| Compound | Symmetry | Method | Average volume per atom [A^3/atom] | observed |
|---|---|---|---|---|
| VNbAs2P2 | Cm | r²SCAN | 16.0 | - |
| Au3Cu | Pm-3m | MACE-MPA-0 (machine-learned potential) | 16.7 | volume = 15.76 Å³/atom (diffraction) |